First-principles data

compound; space group; case; experiment; method; remark; calculated least direct gap [eV]
cesium silver antimony chloride double perovskite; -; -; -; r²SCAN0; -; 4.18
hexagonal Hg3AsS4Cl; #186; r2SCAN-optimized structure; -; G₀W₀@PBE; -; 2.83
ZnTe; F-43m; on the r2SCAN+rVV10 structure; band gap = 2.39 eV (2 K); G₀W₀@r²SCAN; -; 2.64
orthorhombic Cs2CrO4 (cesium chromate); #62; -; -; r²SCANh; -; 4.44
NbSbO4; Pna21; -; band gap = 3.12 eV (powder); r²SCAN0; -; 4.84
monoclinic KInSe2; #15; lattice parameters and atomic positions from r2SCAN+rVV10; KInSe2 (C2/c): band gap = 2.71 eV (film, UV/visible spectroscopy); G₀W₀@PBE; -; 2.87
zircon-type ZrSiO4; -; r2SCAN-optimized structure; -; mTASK; -; 6.48
orthorhombic BaAg2SnS4; #23; -; -; HSE06+D3; -; 2.03
CaMn2O4; Pbcm; -; -; rev-vdW-DF2; -; 1.45
tetragonal RbSn2Br5; #140; -; optical gap = 3.08 eV (powder, 295 K, diffuse reflectance); r²SCANh; -; 3.38
cubic GaMo4S8; -; -; -; r²SCAN-L; -; 0.39
Cs2CdSn3Se8; P212121; on the r2SCAN+rVV10 structure; band gap = 2.16 eV (orthorhombic); LAK; -; 1.81
Na2Te; Fm-3m; -; -; vdW-DF3-opt2; -; 2.00
orthorhombic Bi2WO6 (bismuth tungstate); #29; r2SCAN-optimized structure; -; G₀W₀@HSE06; -; 3.91
monoclinic Ba2B6O9(OH)4; #4; r2SCAN-optimized structure; -; HSE; -; 7.23
Na2MnGe2Se6; I4/mcm; -; -; r²SCAN+D3; D3 may have made this false; 1.62
rock-salt CaSe; Fm-3m; on the r2SCAN+rVV10 structure; smallest direct gap = 4.9 eV (NaCl type, single crystal, 2 K, direct gap at X point); DD-RSH-CAM with spin-orbit coupling; -; 4.56
NaInO2; R-3m; on the r2SCAN structure; band gap = 3.9 eV (rhombohedral delafossite, powder, diffuse reflectance spectroscopy); QSGW; -; 5.70
orthorhombic LiInS2 (lithium thioindate); #33; r2SCAN-optimized structure; band gap = 3.57 eV (298 K); evGW0; -; 4.10
orthorhombic CsCuZrS3; #63; -; band gap = 1.42 eV (diffuse reflectance); HSE06+D3; -; 1.48
orthorhombic KGaSnSe4; #23; lattice parameters and atomic positions from r2SCAN+rVV10; KGaSnSe4 (γ, cubic, Pa-3): band gap = 2.1 eV; QSGW with the vertex; -; 3.50
monoclinic K2Sn2S5; #15; lattice parameters and atomic positions from r2SCAN+rVV10; -; G₀W₀@HSE06; -; 3.19
monoclinic Tl2Hg3Se4; #15; lattice parameters and atomic positions from r2SCAN+rVV10; optical gap = 1.57 eV (at an unstated temperature); HSE06 with spin-orbit coupling; -; 1.86
CaZn2P2; P-3m1; -; -; revPBE+D3; -; 1.22
1T-platinum disulfide; #164; lattice parameters and atomic positions from r2SCAN+rVV10; -; mTASK; -; 1.47
ilmenite-type cobalt titanate; -; structure from r2SCAN with a Hubbard U correction; -; HSE; -; 3.69
pyrochlore silver antimonate; -; -; band gap = 2.3 eV (powder, spectroscopic ellipsometry); LAK; -; 1.04
AlAs (aluminum arsenide); -; r2SCAN-optimized structure; smallest direct gap = 3.13 eV (Γ point); G₀W₀@r²SCAN; -; 3.25
KI; Fm-3m; -; band gap = 6.3 eV (rocksalt, 80 K, direct, Γ15(3/2)-Γ1 interband threshold, optical absorption); HSE; -; 4.88
rhombohedral In(OH)3 (indium hydroxide); #148; r2SCAN-optimized structure; In(OH)3 (Im-3): band gap = 5.15 eV; evGW0; -; 6.09
orthorhombic LiGaO2 (lithium gallate); #33; -; band gap = 5.6 eV (powder, optical band gap); HSEsol; -; 5.11
hexagonal RbSc(SeO3)2; #186; r2SCAN-optimized structure; optical gap = 4.9 eV (298 K, UV-vis diffuse reflectance); G₀W₀@PBE; -; 7.16